Computed values

| Crystal | Symmetry | System | measured | Method | Remark | Result |
|---|---|---|---|---|---|---|
| VAg3Se4 | P-43m | - | - | r2SCAN | doubtful | me* 3.71 m_e |
| Cu3Au-type Pt3V | - | under uniaxial strain of -1.5% in the [001] direction | - | HISS | - | frequency of the lowest Γ-point optical mode (negative values denote imaginary frequencies) 125.1 1/cm |
| SnClBr3 | Cc | in the unit cell of PtClBr3 | - | HSE06+D3(BJ) | - | calculated smallest direct gap 2.556 eV |
| Sr3SnSe4 | Pm-3m | - | - | r2SCAN | - | direction-averaged hole mass mh (harmonic mean) 0.076 m_e |
| InGeCrF6 | P3 | - | - | rVV10 | - | calculated Eg 2.05 eV |
| MoAs2 | C2/m | -1.6% biaxial strain in the (001) plane | unstrained MoAs2 (C2): volume = 16.77 Å³/atom (diffraction) | r2SCAN | - | mean atomic volume 16.6 Å³ per atom |
| VSc3O4Br4 | Fmm2 | under 6 GPa | - | r2SCAN+D3(BJ) | - | longest V–neighbour distance in the first coordination sphere 2.115 Å; relative volume change -10.47 % |
| Be2Zn2Se3Te | R3m | - | - | WC | doubtful: it includes the strain energy of another functional's geometry | ΔEf -0.58 eV/atom |
| Zr3TaCN3 | Pmm2 | - | - | HSE06 | - | ΔEf -1.51 eV/atom |
| ZnMg4S4Se | R3m | - | - | r2SCAN+rVV10 | - | mean atomic volume 22.5 Å³ per atom |
| Bi2In2Se5 | P-3m1 | - | - | SevenNet-0+D3(BJ) (machine-learned potential) | - | ΔEf -0.46 eV/atom |
| tetragonal zircon BiVO4 | I41/amd | +1.6% biaxial strain in the (001) plane | unstrained BiVO4 (I41/amd): volume = 14.63 Å³/atom (diffraction) | LDA | - | mean atomic volume 14.4 Å³ per atom |